With DFT-HSE06, we obtain for ordered PbZr0.5Ti0.5O3 (Amm2) a computed lowest direct bandgap of 3.523 eV. With r²SCAN+rVV10, we obtain for 1T-TiSe2 (-3.6% equibiaxial strain in (0001), other strain components zero) a computed band-gap energy of 0.0 eV. Experimentally, unstrained TiSe2 (1T, normal state (1x1x1), P-3m1) has a band gap of 0.08 eV (300 K, ARPES). With LAK, we obtain for MgSnSb2 (Ima2) an average DOS within approximately ±0.2 eV of the Fermi level of 0.438 states/eV per atom. With DFT-PBEsol, we obtain for tetragonal SrTiO3 (I4/mcm) (strained +4.5% in shear between [110] and [001]) a computed band-gap energy of 1.8 eV. Experiment gives unstrained SrTiO3 (perovskite, I4/mcm) a band gap of 3.22 eV (single crystal, 8 K, photoluminescence). With optB86b-vdW, we obtain for Ta2RuCo (P4/mmm) (remark: not the ground state) a volume per atom of 15 Å^3/atom. Calculations on Ta3NbRu4 (Pmmm) with DFT-r2SCAN yield a distance from niobium to the furthest atom in its first coordination sphere of 3.404 Å. Calculations on PtPb4 (Ccce) with DFT-PBE yield an average DOS within approximately ±0.2 eV of the Fermi level of 0.481 states/eV per atom. With DFT-PBEsol, we obtain for TiSiO4 (P2) a volume per atom of 16 Å^3/atom. Calculations on simple cubic Sn with AM05 yield an average DOS within approximately ±0.2 eV of the Fermi level of 0.602 states/eV per atom and a Fermi velocity averaged over the Fermi surface of 13.06 10⁵ m/s. Calculations on Hg7S5Se2 (I-4m2) with DFT-PBEsol yield a ρ of 7.712 g/cc, an average nearest-neighbour interatomic distance of 2.569 Å, a lattice parameter a of 4.222 Å, a unit-cell edge length c of 41.62 Å and an average distance from the Hg site to its 4 nearest neighbors of 2.582 Å. Calculations on TiMoS4 (P-6m2) ((0001)-plane biaxial strain: +3%) with GFN1-xTB (tight binding) (remark: doubtful: it relaxed to a cell whose proportions differ from the given one's by over 8%) yield a volume per atom of 18 Å^3/atom. With DFT-PBE, we obtain for Ti13Ta9Ni8 (R3m) a volume per atom of 16 Å^3/atom.